formula & space group & case & functional & remark & result & measured \\
\hline
Y3Fe3Sn & Cmcm & - & PBEsol & - & bulk modulus B_0 92 GPa & - \\
CsRb2TcO4 & I-42m & - & HSE06 & doubtful: the cells may be in different spin or electronic states, so their differences needn't come from the stated change & cell volume per atom 22.3 Å^3/atom & - \\
ZrTiSe4 & P2/m & - & optPBE-vdW & - & mean density of states in a window of roughly ±0.2 eV centred on E_F 0.177 states/eV per atom & - \\
CsMnSb & P4/nmm & - & LDA & - & maximum local spin moment 3.563 μB & ordered moment 4.31 μB (powder, for Mn, 10 K, neutron diffraction) \\
La2Ni2SnSiAs2 & P4mm & - & HSE06 & - & calculated energy band gap 0.00 eV & - \\
V5RuFe4 & P4/mmm & - & PBEsol & - & cell volume per atom 11.8 Å^3/atom & - \\
CaPdSnGe & R3m & - & PET-MAD-S 1.6 (machine-learned potential) & - & bulk modulus B_0 61 GPa & - \\
HfPtS3Te & P3m1 & - & r²SCAN+rVV10 & - & CBM effective mass 0.64 m_0 & - \\
PtPd2Tl & P4/mmm & +0.8% biaxial strain in the (001) plane & r2SCAN & - & a 4.145 Å; c lattice constant 3.902 Å; density 15.17 g/cc; nearest-neighbor distance averaged over all atoms 2.846 Å; shortest Pd–neighbor distance in the first coordination shell 2.846 Å; maximum first-shell bond length around palladium 2.931 Å & - \\
Cd2Mn2SSe3 & P1 & +1.2% axial strain in the [001] direction & r2SCAN & - & CBM effective mass 0.20 m_0 & - \\
Sn3Ga & Pm-3m & - & HSE06 & - & calculated energy band gap 0.00 eV & - \\
AsSe & P21/c & +1% uniaxial strain along [010] & rev-vdW-DF2 & - & harmonic average of the effective mass of holes over crystal directions 0.754 m_0; strain energy 0.141 meV atom⁻¹; uniaxial stress (tension positive) 0.183 GPa & - \\
Nb3S & Pm-3n & - & HSE06 & - & calculated energy band gap 0.00 eV & - \\
SrRu2Pb2 & I4/mmm & - & LDA & - & softest optical mode frequency at q = 0 (negative if unstable) -46.64 cm^-1 & - \\
LaCu2O4 & I4_1/a & - & PBEsol & - & mean density of states in a window of roughly ±0.4 eV centred on E_F 0.397 states/eV per atom; spin polarisation of the electronic states near the Fermi level 10.16 %; modulus of rigidity (Hill average) 44.80 GPa; Hill-averaged Young's modulus 122.7 GPa; single-crystal elastic constant C11 195.9 GPa; single-crystal elastic constant C12 109.1 GPa & - \\
Zr4MoN4 & I4/m & +1.5% biaxial strain in the (001) plane & LDA & - & calculated energy band gap 0.00 eV & - \\